First-principles data

We ran PBE on orthorhombic HfNb₅Ti₄Si₆ (Amm2) and found that its mass per unit volume is 6.532 g/cm3, its mean nearest-neighbour (NN) spacing is 2.603 Å, its length of lattice vector a is 5.142 Å, its unit-cell edge length b is 13.40 Å, its c-axis lattice parameter is 7.400 Å and its average of the 15 shortest interatomic distances from the Nb site is 3.026 Å.
We ran PBE on monoclinic PdP₂ (C2/c) and found that its mass per unit volume is 5.450 g/cm3, its mean nearest-neighbour (NN) spacing is 2.269 Å, its length of lattice vector a is 6.936 Å, its unit-cell edge length b is 5.889 Å, its c-axis lattice parameter is 5.909 Å and its conventional unit cell angle β is 121.8 deg. Experimentally, it has a density of 5.631 g/cm³ (monoclinic, single crystal, X-ray density, single-crystal X-ray diffraction).
When HgAg3 (Pm-3m) is calculated with LDA, the mass per unit volume is 12.78 g/cm3, the mean nearest-neighbour (NN) spacing is 2.887 Å, the length of lattice vector a is 4.083 Å and the average of the 12 shortest interatomic distances from the Ag site is 2.887 Å. In experiments on HgAg3 (luanheite), the density is 12.57 g/cm³ (from X-ray cell).
When hexagonal Ti₂TaC₂Si (P6₃mc) is calculated with PBE, the mass per unit volume is 7.389 g/cm3, the mean nearest-neighbour (NN) spacing is 2.235 Å, the length of lattice vector a is 3.093 Å, the c-axis lattice parameter is 17.84 Å and the average of the 3 shortest interatomic distances from the Ta site is 2.167 Å.
When KLaHf2O6 (Amm2) is calculated with PBEsol, the mass per unit volume is 7.686 g/cm3, the mean nearest-neighbour (NN) spacing is 2.176 Å, the length of lattice vector a is 8.221 Å, the unit-cell edge length b is 5.746 Å, the c-axis lattice parameter is 5.772 Å and the average of the 6 shortest interatomic distances from the Hf site is 2.056 Å.
We ran PBEsol on face-centered cubic Ti (+1.6% uniaxial deformation along [110]) and found that its mass per unit volume is 4.747 g/cm3, its mean nearest-neighbour (NN) spacing is 2.863 Å, its shortest Ti–neighbor distance in the first coordination shell is 2.863 Å, its longest Ti–neighbour distance in the first coordination sphere is 2.913 Å and its average transverse strain is -0.544 %. In experiments on unstrained Ti (α, hcp, P63/mmc), the density is 4.506 g/cm³ (293 K).
When tetragonal ordered Na₃OBr₀.₅I₀.₅ (P4/mmm) is calculated with PBE, the mass per unit volume is 3.061 g/cm3, the mean nearest-neighbour (NN) spacing is 2.520 Å, the length of lattice vector a is 4.675 Å, the c-axis lattice parameter is 9.351 Å and the average of the 2 shortest interatomic distances from the Na site is 2.338 Å.
When monoclinic MoP₂ (C2/m) is calculated with PBEsol, the mass per unit volume is 6.106 g/cm3, the mean nearest-neighbour (NN) spacing is 2.381 Å, the length of lattice vector a is 8.443 Å, the unit-cell edge length b is 3.128 Å, the c-axis lattice parameter is 7.452 Å and the conventional unit cell angle β is 119.2 deg. As measured, it has c = 7.472 Å (X-ray diffraction, on the paper's own axes).
We ran PBE on tetragonal Na₂SnCl₆ (P4/mnc) and found that its mass per unit volume is 2.388 g/cm3, its mean nearest-neighbour (NN) spacing is 2.549 Å, its length of lattice vector a is 7.723 Å, its c-axis lattice parameter is 8.799 Å and its average of the 8 shortest interatomic distances from the Na site is 3.351 Å.
We ran PBE on cubic CaLaFe₂O₆ (Fm3̄m) and found that its mass per unit volume is 5.760 g/cm3, its mean nearest-neighbour (NN) spacing is 2.068 Å, its length of lattice vector a is 7.640 Å and its average of the 6 shortest interatomic distances from the Fe site is 1.910 Å.
We ran PBE on monoclinic ordered In₀.₂₅Ga₀.₂₅Al₀.₅N (Cm) and found that its mass per unit volume is 5.037 g/cm3, its mean nearest-neighbour (NN) spacing is 1.938 Å, its length of lattice vector a is 10.78 Å, its unit-cell edge length b is 3.242 Å, its c-axis lattice parameter is 5.644 Å and its conventional unit cell angle β is 100.1 deg.
When tetragonal MgGeN₂ (I4̄2d) is calculated with PBEsol, the mass per unit volume is 4.412 g/cm3, the mean nearest-neighbour (NN) spacing is 1.925 Å, the length of lattice vector a is 4.695 Å, the c-axis lattice parameter is 8.533 Å and the shortest Mg nearest-neighbor distance is 2.086 Å. Measurements on MgGeN2 (Pna21) find a density of 4.41 g/cm³ (X-ray density, X-ray powder diffraction).